Simulation summary

We ran GGA-PBEsol on SnLi₂MgSe₄ (I-4) and found that its static permittivity is 8.0. We ran r²SCAN+D3(BJ) on BeCdSi2P4 (I-4) and found that its static permittivity is 11.1. In experiments on unstrained TiSrO3 (Pm-3m), the static permittivity is 310 (293 K). When TiSrO₃ (P2₁/m) (+3% uniaxial deformation along [001], cell otherwise fixed) is calculated with r²SCAN, the static permittivity is 10.1. We ran GGA-PBEsol on Ca₅Se₄Te (I4/m) (-3% biaxial (001) strain at constant perpendicular cell length) and found that its static permittivity is 11.8. When ZnBeHgTe₃ (P3m1) is calculated with GGA-PBEsol (remark: doubtful), the static permittivity is 14.2. When Ag₂TeI₄ (I4/m) is calculated with GGA-PBEsol, the static permittivity is 11.6. We ran GGA-PBEsol on Ta₃Sn₂SbO₁₂ (P1) and found that its static permittivity is 31.4. Experimentally, ZnSe (F-43m) has a static permittivity of 9.2 (300 K). We ran GGA-PBEsol on ZnSe (P4₂/mnm) and found that its static permittivity is 9.6. Experiment gives Al4CaO7 (C2/c) a static permittivity of 8.45 (powder, microwave dielectric measurement). We ran GGA-PBEsol on grossite (Al₄CaO₇) and found that its static permittivity is 15.1. We ran GGA-PBEsol on Zn₃MgS₂Se₂ (C2) and found that its static permittivity is 9.0. We ran r²SCAN on CdNaClBr₂ (P2₁/m) and found that its static permittivity is 7.1. When VK₃O₄ (I-42m) (under biaxial strain of +2% in the (001) plane) is calculated with GGA-PBEsol, the static permittivity is 7.3. When Ag₃PS₄ (Pmn2₁) (under biaxial strain of +1% in the (100) plane) is calculated with GGA-PBEsol (remark: doubtful), the static permittivity is 10.2. When GaIn₂Sc₂N₅ (C2/m) is calculated with GGA-PBEsol, the static permittivity is 60.7. When NbKSe₃ (R-3) is calculated with r²SCAN+D3(BJ) (remark: doubtful), the static permittivity is 13.8. When Rb₃FrSe₂ (P-4m2) is calculated with r²SCAN, the static permittivity is 6.2. We ran GGA-PBEsol on ScK₂CsP₂O₈ (P-3m1) and found that its static permittivity is 10.5. When Cs2WO2F4 (C2/m) is calculated with r²SCAN+D3(BJ)-ATM, the static permittivity is 11.2. When Al2Se3 (Cc) (-1% biaxial strain in the (001) plane) is calculated with r²SCAN, the static permittivity is 8.4. We ran r²SCAN+D3(BJ)-ATM on CaCdH2O2F2 (Pm) and found that its static permittivity is 7.1. When BiTaO₅ (P4/n) is calculated with r²SCAN (remark: doubtful: two programs disagree under PBEsol), the static permittivity is 56.4. We ran r²SCAN on VRbOBrCl₃ (P1) (remark: doubtful) and found that its static permittivity is 6.5. When ScZnAlO4 (Imma) is calculated with GGA-PBEsol, the static permittivity is 13.0. We ran r²SCAN on NaF2H (P63/mmc) and found that its static permittivity is 5.2.